Calculated properties

Crystal & Symmetry & System & Functional & Result & expt. \\
\hline
Mn₂AsCl & P4mm, tetragonal & +2.4% biaxial strain parallel to (001), zero out-of-plane strain & rev-vdW-DF2 & max. atomic spin moment m_s 3.590 μ_B; total energy per atom referenced to zero strain 3.097 meV atom⁻¹; average in-plane stress (σ_xx + σ_yy)/2 (tensile > 0) 1.254 GPa & - \\
LiFeP₂O₇ & P2₁, monoclinic & -1.5% (001) biaxial strain & PBEsol & max. atomic spin moment m_s 4.070 μ_B; total energy per atom referenced to zero strain 2.266 meV atom⁻¹; average in-plane stress (σ_xx + σ_yy)/2 (tensile > 0) -1.674 GPa & unstrained LiFeP2O7 (P21): ordered moment = 4.6 μB (for Fe, at 1.5 K) \\
Fe4O5 & Cmcm & - & HSE06 & max. atomic spin moment m_s 3.736 μ_B & - \\
VSnS₄ & P3m1, trigonal & - & r2SCAN+rVV10 & max. atomic spin moment m_s 1.276 μ_B & - \\
VHf₂TaO₈ & Cmm2, orthorhombic & - & HSE06 & max. atomic spin moment m_s 1.844 μ_B & - \\
Pb₂MnS₃ & C2/m, monoclinic & -0.8% (100) biaxial strain & PBEsol & max. atomic spin moment m_s 4.146 μ_B; total energy per atom referenced to zero strain 0.811 meV atom⁻¹; average in-plane stress (σ_xx + σ_yy)/2 (tensile > 0) -0.724 GPa & - \\
Mn₃ZnF₈ & P4̄2m, tetragonal & -1.2% axial strain in the [001] direction & PBEsol & max. atomic spin moment m_s 4.467 μ_B; total energy per atom referenced to zero strain 0.858 meV atom⁻¹; uniaxial stress (tension positive) -1.588 GPa & - \\
ilmenite-type MnSnO₃ & R3̄, rhombohedral & +3% (0001) biaxial strain & LDA+U & max. atomic spin moment m_s 4.614 μ_B & - \\
NiTiF₆ & Fm3̄m, cubic & lattice fixed to that of NiZrF₆ & WC & max. atomic spin moment m_s 1.749 μ_B & - \\
GdYN₂ & P6̄m2, hexagonal & at 10 gigapascals & r2SCAN & max. atomic spin moment m_s 6.761 μ_B & - \\
LiFeRhO₄ & Imma, orthorhombic & - & PBE+U & max. atomic spin moment m_s 4.220 μ_B & - \\
Ta7Co6B8 & P6/m & - & PBE & max. atomic spin moment m_s 0.260 μ_B & - \\
Cs₃FeNi₂F₉ & P6₃/mmc, hexagonal & - & PBE+U & max. atomic spin moment m_s 3.780 μ_B & - \\
Sr₂Fe₂GeO₇ & P2₁, monoclinic & - & r2SCAN & max. atomic spin moment m_s 3.980 μ_B & - \\
Sc₂MnO₄ & P4/ncc, tetragonal & - & PBE+U & max. atomic spin moment m_s 3.640 μ_B & - \\
Cs₂KMn₂F₉ & P6₃/mmc, hexagonal & - & PBE+U & max. atomic spin moment m_s 3.950 μ_B & - \\
Cr₃CoO₆ & Pc, monoclinic & - & PBE+U & max. atomic spin moment m_s 2.940 μ_B & - \\
V₄Mn₂O₉F₃ & Amm2, orthorhombic & - & r2SCAN & max. atomic spin moment m_s 3.870 μ_B & - \\
PbBiFeTiO₆ & Imm2, orthorhombic & -1% (100) biaxial strain & LDA & max. atomic spin moment m_s 4.011 μ_B & - \\
LiFeO₂ & C2/m, monoclinic & - & r2SCAN & max. atomic spin moment m_s 3.965 μ_B & LiFeO2 (tetragonal, I41/amd): ordered moment = 4.5 μB (for Fe, 77 K) \\
alpha-MnTe & P63/mmc & -2% biaxial strain in the (0001) plane & HSE06 & max. atomic spin moment m_s 4.379 μ_B & unstrained MnTe (NiAs type, P63/mmc): ordered moment = 5 μB (for Mn) \\
Mn₂PbSb₃O₈ & Ama2, orthorhombic & - & r2SCAN & max. atomic spin moment m_s 4.480 μ_B & - \\
ScNi₄Sb₂ & P4₂/mnm, tetragonal & - & PBE & max. atomic spin moment m_s 0.000 μ_B & - \\
NaTl2CrF6 & Fm-3m & - & r2SCAN & max. atomic spin moment m_s 2.860 μ_B & - \\